1. alpha-CsCl(1 1 0) surface, 14.1-Å-thick slab: PBE+D4 calculated smallest valence-to-conduction band gap at the same k-point 4.365 eV [expt.: bulk CsCl (CsCl type, Pm-3m): band gap 8.3 eV (mostly low-temperature values)]
2. AlGaN2 (space group P3m1), (11-20) surface, 7.9 Å film: HSE06@PBE calculated smallest valence-to-conduction band gap at the same k-point 3.267 eV
3. Li3Sb (space group Fm-3m), (110) surface, 13.9 Å film: HSEsol calculated smallest valence-to-conduction band gap at the same k-point 1.638 eV [expt.: Li3Sb (Fm-3m): smallest direct gap 3.1 eV (film, optical)]
4. WSTe (space group P6<sub>3</sub>mc): HSEsol calculated smallest valence-to-conduction band gap at the same k-point 2.004 eV